DFT results

cubic RhPtAgAl (F-43m) / PET-MAD-S 1.6 (machine-learned potential) / average volume per atom 15.1 Å³/atom
MoFeIr2 (P4/mmm), -1.2% uniaxial strain along [001] / r²SCAN / average volume per atom 13.4 Å³/atom
cubic NiLu2S4 (Fd-3m) / PET-OMat-S (machine-learned potential) (remark: not the ground state) / average volume per atom 22.1 Å³/atom
Zr2Ni12Si7 (P-3) / GGA-PBEsol / average volume per atom 12.1 Å³/atom
tetragonal CdRuNi2C (P4/mmm), +3% uniaxial strain along [100] / MACE-MPA-0 (machine-learned potential) / average volume per atom 12.4 Å³/atom
rhombohedral ordered Hf0.25Zr0.25Ti0.5N (R3m) / GGA-PBEsol / average volume per atom 10.5 Å³/atom
gray arsenic (R-3m), +3% uniaxial strain along [11-20] / rVV10 / average volume per atom 23.9 Å³/atom [experiment: unstrained As (R-3m): volume = 21.53 Å³/atom (diffraction)]
triclinic ReTe2Cl12 (P-1), -1.2% uniaxial strain along [001] / r2SCAN+rVV10 / average volume per atom 26.6 Å³/atom [experiment: unstrained ReTe2Cl12 (R-3): volume = 28.20 Å³/atom (diffraction)]
monoclinic Ni5Sn (C2/m), no spin / r²SCAN / average volume per atom 11.9 Å³/atom
AgCd5 (P4/mmm) / GGA-PBEsol / average volume per atom 20.0 Å³/atom
cubic Sr6In2O (Fm-3m), +1% uniaxial strain along [111] / MACE-MPA-0 (machine-learned potential) / average volume per atom 34.2 Å³/atom
monoclinic Hf3Si5Ge (C2) / GGA-PBEsol / average volume per atom 16.0 Å³/atom
tetragonal BeHg3Te4 (I-42m) / SevenNet-0 (machine-learned potential) / average volume per atom 32.5 Å³/atom
orthorhombic neodymium gallate / MACE-MPA-0 (machine-learned potential) / average volume per atom 12.0 Å³/atom [experiment: volume = 11.44 Å³/atom (diffraction)]
WPd3Cu2 (P4/mmm), +1% biaxial strain in the (001) plane / PET-OMAD-S (machine-learned potential) / average volume per atom 13.7 Å³/atom
rhombohedral FrCs2Ag3Sb2 (R-3m) / PET-MAD-S 1.6 (machine-learned potential) / average volume per atom 37.9 Å³/atom
orthorhombic Cu2HgSiO4 (Pmn21), -0.75% uniaxial strain along [010] / optB88-vdW / average volume per atom 12.3 Å³/atom
ScAl2BN4 (P2/m) / HSE / average volume per atom 8.7 Å³/atom
Y3ScGa2Se6 (Cm), -0.8% biaxial strain in the (100) plane / GGA-PBEsol / average volume per atom 22.9 Å³/atom
Al3P2As (C2/c) / GGA-PBEsol / average volume per atom 16.7 Å³/atom
orthorhombic VNO2F6 (Cmmm), at 0.5 GPa / HSE06+D3 / average volume per atom 12.7 Å³/atom
wurtzite mercury sulfide / LDA / average volume per atom 24.2 Å³/atom [experiment: HgS (F-43m): volume = 25.05 Å³/atom (diffraction)]
monoclinic NbTe2 (C2/m), +4.5% biaxial strain in the (010) plane / MS-B86bl / average volume per atom 29.2 Å³/atom [experiment: unstrained NbTe2 (C2/m): volume = 26.20 Å³/atom (diffraction)]
ScInS2 (P63/mmc), -1% biaxial strain in the (10-10) plane / PET-OMAD-S (machine-learned potential) / average volume per atom 21.2 Å³/atom